Simulation summary

When ordered Cs1.5Rb0.5PbSn [No. 195] is calculated with HSE, the computed minimum direct energy gap is 1.17 eV. We ran r²SCAN on RuSi2O6 [P-31m] and found that its formation energy is -2.24 eV per atom. We ran r²SCAN on AlCu4Y [No. 216] and found that its average volume per atom is 14.7 Å³/atom. We ran r2SCAN+rVV10 on RuTeS [No. 62] and found that its computed electronic band gap is 0.62 eV. When Sn2C [No. 164] is calculated with r²SCAN (remark: the magnetic order is undecided), the largest site-resolved magnetic moment is 0.20 Bohr magnetons, the magnetic polarization J is 0.00 T, the magnitude of the spin polarisation of the Fermi-level density of states is 0.00 % and the energy of the lowest non-ferromagnetic order relative to the ferromagnetic state is -1 meV per magnetic atom. We ran r²SCAN on Ba3Rh2Bi4 [I212121] (no spin) and found that its average volume per atom is 33.0 Å³/atom. When Zn3Mn4Hf2C3 [No. 15] (double counting: fixed, bands: r2scan, kelvin: 600) is calculated with r2SCAN+DMFT at 600 K with a fixed double counting, the magnetic-ion PDOS normalized to the total DOS at the poorer DMFT gap edge (0 when the gap is absent or determined by a wide band) is 0.00 %. We ran a photovoltaic cell's simulation (drift-diffusion, with HSE06's gap and AMSET on r2SCAN's bands) on SbI2Cl [P-1] (light: 405, lifetime: 1, gap: HSE06, bands: semilocal) and found that its laser power converter efficiency at a wavelength of 405 nm is 46.5 %, its Voc (405 nm laser) is 2.43 V, its short-circuit current per unit incident power under 405 nm laser illumination is 263 mA/W and its fill factor (FF) under a 405 nm laser is 73 %. When ScTi3Co3Pd9 [P-3m1] (double counting: fixed, bands: pbesol, kelvin: 600) is calculated with PBEsol+DMFT at 600 K with a fixed double counting, paramagnetic, the DMFT spectral gap in the paramagnetic state is 0.0 eV, the m*/m_band (DMFT) is 2.01, the electronic specific heat coefficient γ per formula unit from dynamical mean-field theory is 93.9 mJ/(mol K²), the largest long-lived local moment of the paramagnet along a single axis from dynamical mean-field theory is 0.83 Bohr magnetons and the max. local √⟨m_z²⟩ (DMFT) is 1.62 Bohr magnetons. When WTl2Se4 [No. 5] is calculated with r²SCAN, the computed electronic band gap is 0.84 eV. When Na2WO4 [Fd-3m] is calculated with r2SCANh, the magnetic moment per atom is 0.00 μB/atom. We ran r2SCAN+rVV10 on ZrCuBa2N3 [No. 14] and found that its average volume per atom is 19.8 Å³/atom. When AlPtSc [No. 107] is calculated with r²SCAN, the calculated density is 8.56 g/cc, the decomposition energy (negative if stable) is 285 meV/atom, the cohesive energy of the solid is 5.38 eV per atom and the electronic DOS g(EF) is 0.49 per eV per atom. When Bi3Sn2Sc [No. 6] (non-spin-polarized) is calculated with r2SCAN+rVV10, the calculated density is 7.64 g/cc, the cohesive energy of the solid is 3.35 eV per atom and the electronic DOS g(EF) is 0.158 per eV per atom. We ran r²SCAN on WZnN2 [No. 160] and found that its magnetic moment per atom is 0.00 μB/atom. We ran GGA-PBEsol on CoNi [P-3m1] and found that its magnetic moment per atom is 1.12 μB/atom. In the lab, CoNi (alloy, Fm-3m) shows a saturation moment per atom of 1.235 μB (magnetic induction). When Na2MgMn2P2H2 [Cmce] is calculated with r²SCAN, the computed minimum direct energy gap is 0.68 eV. We ran r²SCAN on Ti2Co3YN4 [No. 12] (remark: the magnetic order is undecided) and found that its largest site-resolved magnetic moment is 2.10 Bohr magnetons, its magnetic polarization J is 0.51 T and its magnitude of the spin polarisation of the Fermi-level density of states is 36 %. We ran r²SCAN on AlMgSr2N3 [No. 7] and found that its calculated density is 3.34 g/cc, its decomposition energy (negative if stable) is 428 meV/atom, its cohesive energy of the solid is 3.99 eV per atom and its electronic DOS g(EF) is 0.18 per eV per atom. We ran r2SCAN+rVV10 on Al2CaTe4 [No. 125] and found that its B0 is 31 GPa. When Rb2PaNbS6 [Fm-3m] is calculated with HSEsol, the magnetic moment per atom is 0.00 μB/atom. When Re2C [No. 186] is calculated with r²SCAN, the B0 is 420 GPa. When Re2C (P63/mmc) is measured, the bulk modulus is 405 GPa (powder XRD under compression). We ran r²SCAN on RuMoHf [No. 164] and found that its formation energy is -0.33 eV per atom. When the (20-21) surface of NbNiSi [P-62m] (no spin) is calculated with r²SCAN, the surface formation energy is 2.35 J/m2.